Calculated properties

When AlB<sub>5</sub>N<sub>6</sub> (space group Amm2, no. 38) (at p = 4 GPa) is calculated with rev-vdW-DF2, the mean atomic volume is 9 Å³/atom.
When HgBr<sub>2</sub> (space group P4<sub>2</sub>/nmc, no. 137) is calculated with r2SCAN+D3(BJ), the mean atomic volume is 33 Å³/atom. In the lab, HgBr2 (Cmc21) shows a volume of 32.73 Å³/atom (diffraction).
We ran rev-vdW-DF2 on W<sub>2</sub>SeTe<sub>3</sub> (space group P-6m2, no. 187) and found that its mean atomic volume is 24 Å³/atom.
We ran PBE+D3(BJ) on Se (space group P3<sub>1</sub>21, no. 152) and found that its mean atomic volume is 24 Å³/atom. As measured, it has a volume of 27.26 Å³/atom (diffraction).